potassium hexafluoroantimonate(V) in R-3, on the lattice of KUF6 / DFT-PBEsol / lowest zone-center optical phonon frequency (negative if imaginary): 40.04 cm⁻¹
body-centered cubic platinum / SevenNet-l3i5 (machine-learned potential) / volume: 15.9 Å3/atom; vs lab value: Pt (Fm-3m): volume = 15.08 Å³/atom (diffraction)
Au2TaSe in R-3m / DFT-PBEsol / Debye temperature ΘD from the average sound velocity: 170.6 K
gallium vanadate in Cmcm, +1.5% uniaxial strain along [100], other dimensions held / DFT-HSE06 / average nearest-neighbor distance: 1.745 Å / minimum first-shell distance around O: 1.640 Å / longest O bond length in the first coordination shell: 2.018 Å
Ag2Ge4O9 in Pca21 / DFT-PBEsol / enthalpy of formation: -1.29 eV atom⁻¹
K2Se5 in C2/m / B1WC / theoretical direct gap Eg,dir: 1.937 eV
indium(I) bromide in Pm-3m / GW (G0W0 from HSE06) / theoretical direct gap Eg,dir: 2.241 eV; vs lab value: InBr (Cmcm): smallest direct gap = 2.33 eV (2 K, polarised reflection)
SnSi5 in P2/c / DFT-PBEsol / volume: 22.1 Å3/atom
double perovskite strontium aluminum tantalate, +2% uniaxial strain along [110] / DFT-HSE06 / optical absorption threshold at 10 per micron: 5.484 eV / optical reflectivity at a wavelength of 589 nm: 11.62 % / optical constant n at 589 nm: 2.034 / extinction coefficient k at 589 nm: 0.000 / optical constant n at 193 nm: 2.219 / extinction coefficient k at 193 nm: 1.641
BiSeI in P21/m, -1% biaxial strain in the (100) plane / r2SCAN+D3(BJ) / cell parameter a: 6.900 Å / lattice parameter b: 4.183 Å / unit-cell parameter c: 7.452 Å / theoretical density: 6.413 g/cm^3 / average nearest-neighbor distance: 2.957 Å / minimum first-shell distance around I: 3.245 Å; vs lab value: unstrained BiSeI (Pnma): density = 7.16 g/cm³ (298 K, X-ray)
Sn2PtS6 in C2/m / GLLB-SC (remark: doubtful) / harmonic average of the effective mass of holes over crystal directions: 0.888 m_0
BiGa2AlN4 in I-4 / DFT (LDA) (remark: doubtful: it includes the strain energy of another functional's geometry) / enthalpy of formation: -0.44 eV atom⁻¹
Pt3ReY2Si4 in P-4m2, +4.5% biaxial strain in the (001) plane / r2SCAN+SOC / volume: 17.9 Å3/atom
C2H6Mg in P21/c / r2SCAN+D3(BJ) / conduction-band effective mass: 0.47 m_0
Ge6Si3C in R3m, +2.4% biaxial strain in the (0001) plane / DFT-PBEsol / electronic DOS in a window of about ±0.2 eV centered on the Fermi energy: 0.066 states/eV per atom / strain energy per atom: 12.91 meV atom⁻¹ / mean in-plane stress σ∥ (positive = tensile): 4.221 GPa
AgGaS2 in P3m1, -3% uniaxial strain along [11-20] / DFT-HSE06 / theoretical direct gap Eg,dir: 1.703 eV / harmonic average of the effective mass of holes over crystal directions: 0.679 m_0 / strain energy per atom: -4.866 meV atom⁻¹ / uniaxial tensile stress (negative in compression): -0.274 GPa; vs lab value: unstrained AgGaS2 (chalcopyrite, I-42d): band gap = 2.55 eV
L10 FePt in P4/mmm, at 2 GPa / OFR2 / theoretical Eg: 0.00 eV
Ta4ReTe10 in Cm / r2SCAN+rVV10 / electronic DOS in a window of about ±0.4 eV centered on the Fermi energy: 0.465 states/eV per atom
AuAgK2Cl5F in Fmm2 / PBEsol+D3 / volume: 24.8 Å3/atom
Zn4S2SeTe in Pm, -2.4% biaxial strain in the (001) plane / PET-OMAD-S (machine-learned potential) / volume: 21.5 Å3/atom
tungsten dinitride in R-3m / DFT-HSE06 / B0: 358 GPa
Zn6S3Se2Te in R3m / DFT-PBEsol / enthalpy of formation: -0.65 eV atom⁻¹
Co3Mo in P-6m2 / OFR2 / volume: 11.8 Å3/atom; vs lab value: Co3Mo (P63/mmc): volume = 11.69 Å³/atom (diffraction)
TaHf2VSi4 in Pmmm, at 12 GPa / revTPSS / electronic DOS in a window of about ±0.2 eV centered on the Fermi energy: 0.452 states/eV per atom